{"compound": "Bi₂O₉Se₂", "space_group": "C2/m", "system": "(001) slab", "method": "DFT-r2SCAN", "ionisation energy [eV]": 6.91}
{"compound": "Te7Se2", "space_group": "P2/c", "system": "(001) surface", "method": "DFT-r2SCAN", "surface formation energy [J/m^2]": 0.06}
{"compound": "Ca6Ta7N14", "space_group": "R-3", "method": "DFT-PBEsol", "ΔEf [eV atom⁻¹]": -1.37}
{"compound": "rock-salt RbF", "method": "DFT-r2SCAN", "magnetic moment per atom [μB/atom]": 0.00}
{"compound": "Ba4PtTe", "space_group": "R-3m", "system": "ion: Te, by: vacancy, directions: 1", "method": "r²SCAN+rVV10 (on a learned potential's structures, which DFT didn't relax again where its forces were small, with any size correction from that potential's own relaxations)", "activation energy for tellurium migration by the vacancy mechanism along the most favourable path [eV]": 1.08}
{"compound": "GaInO₃", "space_group": "R3c", "system": "carriers: electrons", "method": "a model fitted to full electron-phonon transport (PBEsol, on bands fitted to HSE06's)", "n-type PF_max (averaged over directions, model fitted to full electron-phonon matrix elements) [μW/(cm K²)]": 4.4}
{"compound": "Ta₂YbO₆", "space_group": "Pnma", "method": "DFT-HSE06", "calculated energy gap [eV]": 0.94}
{"compound": "KBO2", "space_group": "R-3c", "method": "DFT-r2SCAN", "crystal density [g cm⁻³]": 2.40, "energy above the lowest-energy combination of other phases [meV/atom]": -49, "E_coh per atom [eV atom⁻¹]": 5.65, "experimental value": "density = 2.3 g/cm³ (298 K)"}
{"compound": "GePo", "space_group": "R3m", "method": "r²SCAN+rVV10", "crystal density [g cm⁻³]": 7.95, "energy above the lowest-energy combination of other phases [meV/atom]": 97, "E_coh per atom [eV atom⁻¹]": 3.17}
{"compound": "KIn5Te6", "space_group": "P-3m1", "system": "spin-orbit: if heavy", "method": "the Boltzmann equation for a metal (on r²SCAN's electron-phonon coupling, with PBEsol's spin-orbit correction)", "phonon contribution to the electrical resistivity at 300 K at the r2SCAN level, with any spin-orbit coupling (SOC) correction included [micro-ohm cm]": 57.26, "minimum eigenvalue of the electron-phonon resistivity tensor ρe-ph at 300 K [micro-ohm cm]": 38.94, "ratio of the resistivity along the least conductive direction to that along the most conductive": 25.01, "conduction-electron mean free path at 300 K calculated with r2SCAN plus any correction for spin-orbit interaction [nm]": 5.4, "r2SCAN Drude scattering time τ of electrons at 300 K, including any SOC correction [fs]": 6.1, "ρ(300 K) for 8 nm × 8 nm wire (r2SCAN, SOC-corrected where applicable) [micro-ohm cm]": 52.7}
{"compound": "Ba₂HfTa₂O₁₂B₂", "space_group": "R-3", "method": "r²SCANh", "calculated direct gap Eg^dir [eV]": 5.72, "calculated band gap in the presence of spin-orbit coupling [eV]": 5.49, "crystal density [g cm⁻³]": 6.44, "energy above the lowest-energy combination of other phases [meV/atom]": 7}
{"compound": "beta-Mg₃Sb₂", "method": "DFT-r2SCAN", "average volume per atom [Å³/atom]": 29.5, "experimental value": "Mg3Sb2 (P-3m1): volume = 26.18 Å³/atom (diffraction)"}
{"compound": "NaN₃", "space_group": "I4/mcm", "method": "DFT-r2SCAN", "modulus of rigidity (G) [GPa]": 19, "elastic modulus (E) [GPa]": 49}
{"compound": "MoW₃", "space_group": "Fm-3m", "system": "(331) slab", "method": "DFT-r2SCAN", "surface formation energy [J/m^2]": 3.63}
{"compound": "Nb₂AlNa₃O₆", "space_group": "R-3m", "system": "(0001) slab", "method": "DFT-r2SCAN", "surface formation energy [J/m^2]": 1.17}
{"compound": "OsSi7", "space_group": "R-3", "method": "DFT-HSE06", "calculated energy gap [eV]": 0.32}
{"compound": "Zn₂Ge₃O₈", "space_group": "P4₃32", "system": "temperature: 300", "method": "Boltzmann equation in PET-MAD, on a structure that the potential relaxed and DFT didn't", "directionally averaged lattice contribution to the thermal conductivity at 300 K (MLFF + BTE) [W/mK]": 11.16, "maximum directional lattice thermal conductivity κ_lat at T = 300 K (BTE with MLIP force constants) [W/mK]": 11.16, "smallest eigenvalue of κ_lat (ML potential, phonon BTE, T = 300 K) [W/mK]": 11.16, "lattice thermal conductivity anisotropy ratio κ_max/κ_min at 300 K (BTE, machine-learned potential)": 1.00, "Tr(κL)/3 of the isotope-pure crystal at 300 K from the phonon Boltzmann equation with an ML interatomic potential [W/mK]": 11.28, "MLIP-predicted mean relative line width of the phonon modes at 300 K from the Peierls-Boltzmann equation [%]": 1.40}
{"compound": "SrSnN2", "space_group": "R-3m", "method": "DFT-r2SCAN", "K0 [GPa]": 142}
{"compound": "SnBiTe₄", "space_group": "P-3m1", "system": "(01-13) slab", "method": "DFT-r2SCAN", "surface formation energy [J/m^2]": 0.27}
{"compound": "Sn₆Co₄Te₃S₃", "space_group": "P-1", "system": "nonmagnetic calculation", "method": "DFT-r2SCAN", "crystal density [g cm⁻³]": 6.87, "E_coh per atom [eV atom⁻¹]": 3.61}
{"compound": "TiMn₃O₈", "space_group": "P-1", "method": "PBEsol+U, of the electrons alone, at long wavelengths", "index of refraction (n)": 2.961, "birefringence": 0.572}
{"compound": "Li2B", "space_group": "Cmcm", "system": "(021) surface", "method": "r²SCAN+rVV10", "E_vac − EF [eV]": 2.74}
{"compound": "In₄RaSe₇", "space_group": "Pc", "method": "DFT-r2SCAN", "average volume per atom [Å³/atom]": 31.6}
{"compound": "Al₂MgSiP₄", "space_group": "I-4", "system": "temperature: 300", "method": "Boltzmann equation in the hybrid HSE06", "HSE06-BTE ⟨κl⟩ at 300 K [W/mK]": 44.27, "LTC in the most thermally resistive direction at 300 K from the phonon Boltzmann equation at the HSE06 level [W/mK]": 40.43, "ratio of largest to smallest principal lattice thermal conductivity at 300 K from the phonon Boltzmann equation at the HSE06 level": 1.14, "avg. phonon linewidth/frequency (300 K, BTE, HSE06) [%]": 0.39, "coherence fraction κC/κL at 300 K (HSE06, BTE) [%]": 0.32}